Simulation summary

Bi4IrCo3Ti4 (P-43m) by hybrid DFT (HSE06) => computed smallest direct gap 0.879 eV, median energy of the optical transitions 3.679 eV
Bi2NiMn6 (P-62m), under biaxial strain of -3% in the (10-10) plane, other dimensions fixed by PBEsol+DMFT => largest lasting moment of a d shell in the paramagnet 3.646 μB, largest instantaneous moment of a d shell 3.762 μB
Al3Cu3MoNb (Pmm2) by DFT (r2SCAN) => longest distance from Al to its first shell of neighbours 2.986 Å
PtRuP (F-43m), under biaxial strain of +1% in the (110) plane, other dimensions fixed by DFT (r2SCAN) => mean distance to the nearest neighbour 2.421 Å, shortest distance from Pt to its first shell of neighbours 2.424 Å, longest distance from Pt to its first shell of neighbours 2.435 Å
CH4N2Se (P-421m) by HSE06+D3 => computed smallest direct gap 4.709 eV, hole mass (harmonic mean over directions) 2.230 m_e
BeAu2SiTe4 (I-42m) by DFT (r2SCAN) => density 7.043 g/cm³, mean distance to the nearest neighbour 2.570 Å, lattice constant a 5.929 Å, lattice constant c 12.63 Å, mean distance from the Au site to its 4 nearest neighbours 2.706 Å
GaBN2 (P3m1), -2% biaxial strain in the (0001) plane by DFT (LDA) (remark: doubtful) => mean electron effective mass 0.52 m_e
Ti2Ir3Ru3 (P-3m1) by hybrid DFT (HSE06) => bulk modulus 293 GPa
CuNCO (P21/m), biaxial ε∥ = +0.75%, (001) plane by DFT (LDA) => hole mass (harmonic mean over directions) 1.789 m_e
In3GaTeSe3 (R3m), -0.8% uniaxial strain along [11-20] by PET-OMat-S+D3(BJ) (machine-learned potential) => energy relative to the unstrained cell 0.306 meV/atom, uniaxial stress, positive in tension -0.425 GPa
Mn6CAs2 (P-31m), at 10 GPa by HSE03 => density of states within about 0.2 eV of the Fermi level 0.355 states/eV per atom, spin polarisation near the Fermi level -0.44 %, largest spin moment on one atom 2.971 μB
SnPb2S3 (Amm2), uniaxially strained by -1.5% along [001] by rev-vdW-DF2 => mean electron effective mass 0.21 m_e
RhCuCo4Ti2 (P4/mmm) by DFT-PBEsol => density of states within about 0.4 eV of the Fermi level 1.035 states/eV per atom, spin polarisation near the Fermi level -19.95 %, largest spin moment on one atom 0.650 μB
HgCdSe2 (P-4m2) by DFT (r2SCAN) (remark: doubtful: the gap is so narrow that the bands may be crossed or inverted) => computed band gap 0.11 eV
In6N4PAs (P3m1) by SevenNet-0 (machine-learned potential) => bulk modulus 79 GPa
Mn2CoSi (I4/mmm) by DFT (r2SCAN) (remark: doubtful) => formation energy -0.36 eV/atom
AlInIr2Ti2Mg2 (P-4m2), biaxial ε∥ = -0.5%, (001) plane by GW (G0W0 from PBEsol) => computed band gap 1.03 eV
FeHfSi (P4/nmm) by MACE-MPA-0 (machine-learned potential) => volume 15.0 Å³/atom
Ni4CoMn3 (P4/mmm), biaxial ε∥ = -1.5%, (001) plane by DFT (r2SCAN) => net magnetic moment 1.86 μB/atom
Al2Ta5C3 (R-3m), fixed Ta5Ga2C3 cell by DFT (r2SCAN) => computed band gap 0.00 eV
Au3La4Ge (Pmm2) by PET-OMat-S (machine-learned potential) => formation energy -0.83 eV/atom
Ba2PtCu (P21/m) by hybrid DFT (HSE06) => density of states within about 0.2 eV of the Fermi level 0.470 states/eV per atom, shear modulus (Hill average) 13.78 GPa, Young's modulus (Hill average) 34.77 GPa, energy relative to the R3m structure 26.78 meV/atom, Poisson's ratio (Hill average) 0.262, longitudinal speed of sound in a polycrystal 2.474 km/s
Al4CuNi2 (R-3m) by DFT (r2SCAN) => density of states within about 0.2 eV of the Fermi level 0.456 states/eV per atom
AgRh3La2 (R-3m) by r2SCAN+D3(BJ)-ATM => volume 19.3 Å³/atom
HfZn2SiO6 (R3) by SevenNet-0 (machine-learned potential) => elastic constant C44 92.79 GPa, Poisson's ratio (Hill average) 0.316, longitudinal speed of sound in a polycrystal 7.053 km/s, transverse speed of sound in a polycrystal 3.658 km/s, elastic Debye temperature 561.1 K
BiPd6Zr (P4/mmm) by DFT (r2SCAN) (remark: doubtful) => density of states within about 0.2 eV of the Fermi level 0.435 states/eV per atom
orthorhombic AgCNS, +2% strain along [001], no Poisson relaxation by hybrid DFT (HSE06) => computed smallest direct gap 3.574 eV
SbGaSeTe2 (R3m), under an applied pressure of 2 GPa by DFT (LDA) => volume 25.3 Å³/atom
CClF3 (Cmc21), under an applied pressure of 3 GPa by r2SCAN+D3(BJ) => lattice constant b 9.073 Å, lattice constant c 4.370 Å, density 2.647 g/cm³, mean distance to the nearest neighbour 1.411 Å
Fe3Pd (Pmmn) by PET-OMat-S (machine-learned potential) => volume 12.8 Å³/atom; vs observed: Fe3Pd (Pm-3m): volume 13.91 Å³/atom (diffraction)
CuMoO4 (Cmcm), +1.6% uniaxial strain along [100] by hybrid DFT (HSE06) => volume 13.2 Å³/atom; vs observed: unstrained CuMoO4 (P-1): volume 12.68 Å³/atom (diffraction)
LuBaP2O8 (P-3m1), under an applied pressure of 2 GPa by DFT-PBEsol => volume 15.1 Å³/atom